Computed values

Pd$_6$Ca$_2$As (C2/m) by DFT-r2SCAN (remark: metallic, and in good metals electrons carry most of the heat) → bulk/shear modulus ratio 3.59, longitudinal speed of sound 4.36 km/s, v$_t$ 1.97 km/s, average speed of sound 2.22 km/s, T$_{Debye}$ 252 K, minimum lattice thermal conductivity 0.67 W/(m·K)
TaIr$_3$Ba$_4$O$_{12}$ (R$\bar{3}$m) by DFT-r2SCAN → bulk/shear modulus ratio 2.63, longitudinal speed of sound 4.96 km/s, v$_t$ 2.49 km/s, average speed of sound 2.79 km/s, T$_{Debye}$ 346 K, minimum lattice thermal conductivity 0.96 W/(m·K)
ZnCa$_3$ON$_2$ (P4/mmm) by DFT-r2SCAN → bulk/shear modulus ratio 1.70, longitudinal speed of sound 6.92 km/s, v$_t$ 3.97 km/s, average speed of sound 4.41 km/s, T$_{Debye}$ 530 K, minimum lattice thermal conductivity 1.3 W/(m·K)
C26H28N6 (P-1) by r2SCAN+rVV10 → bulk/shear modulus ratio 2.85, longitudinal speed of sound 3.69 km/s, v$_t$ 1.81 km/s, average speed of sound 2.03 km/s, T$_{Debye}$ 288 K, minimum lattice thermal conductivity 0.92 W/(m·K)
VMnLa$_2$S$_6$ (P2$_1$/c) by DFT-r2SCAN → bulk/shear modulus ratio 2.57, longitudinal speed of sound 5.13 km/s, v$_t$ 2.60 km/s, average speed of sound 2.91 km/s, T$_{Debye}$ 314 K, minimum lattice thermal conductivity 0.75 W/(m·K)
NbTiCu$_6$Se$_8$ (P$\bar{4}$2m) by DFT-r2SCAN (remark: metallic, and in good metals electrons carry most of the heat) → bulk/shear modulus ratio 1.78, longitudinal speed of sound 3.38 km/s, v$_t$ 1.91 km/s, average speed of sound 2.13 km/s, T$_{Debye}$ 224 K, minimum lattice thermal conductivity 0.50 W/(m·K)
C$_{10}$H$_{10}$O$_2$ (P$\bar{1}$) by r2SCAN+rVV10 → bulk/shear modulus ratio 2.13, longitudinal speed of sound 4.29 km/s, v$_t$ 2.30 km/s, average speed of sound 2.57 km/s, T$_{Debye}$ 369 K, minimum lattice thermal conductivity 1.1 W/(m·K)
NbTiSi$_2$Sb$_2$ (P4mm) by DFT-r2SCAN (remark: metallic, and in good metals electrons carry most of the heat) → bulk/shear modulus ratio 1.25, longitudinal speed of sound 6.28 km/s, v$_t$ 3.90 km/s, average speed of sound 4.30 km/s, T$_{Debye}$ 488 K, minimum lattice thermal conductivity 1.1 W/(m·K)
BSF (Amm2) by r2SCAN+rVV10 → bulk/shear modulus ratio 1.76, longitudinal speed of sound 4.52 km/s, v$_t$ 2.57 km/s, average speed of sound 2.86 km/s, T$_{Debye}$ 331 K, minimum lattice thermal conductivity 0.82 W/(m·K)
beta-tridymite SiO$_2$ by DFT-r2SCAN → bulk/shear modulus ratio 2.74, longitudinal speed of sound 10.9 km/s, v$_t$ 5.41 km/s, average speed of sound 6.07 km/s, T$_{Debye}$ 704 K, minimum lattice thermal conductivity 1.8 W/(m·K); vs lab value: SiO2 (C2/c): mean speed of sound = 5.042 km/s (measured elastic constants); SiO2 (amorphous): longitudinal speed of sound = 5.95 km/s, transverse speed of sound = 3765 m/s (293 K, fused quartz); SiO2 (hexagonal): Debye temperature = 602 K (from elastic constants)
Ba2AuScO4 (P4/mmm) by DFT-r2SCAN → bulk/shear modulus ratio 2.68, longitudinal speed of sound 4.63 km/s, v$_t$ 2.31 km/s, average speed of sound 2.59 km/s, T$_{Debye}$ 296 K, minimum lattice thermal conductivity 0.76 W/(m·K)
Sn$_2$CoLa$_4$ (P2$_1$/m) by DFT-r2SCAN (remark: metallic, and in good metals electrons carry most of the heat) → bulk/shear modulus ratio 2.34, longitudinal speed of sound 3.23 km/s, v$_t$ 1.68 km/s, average speed of sound 1.88 km/s, T$_{Debye}$ 178 K, minimum lattice thermal conductivity 0.37 W/(m·K)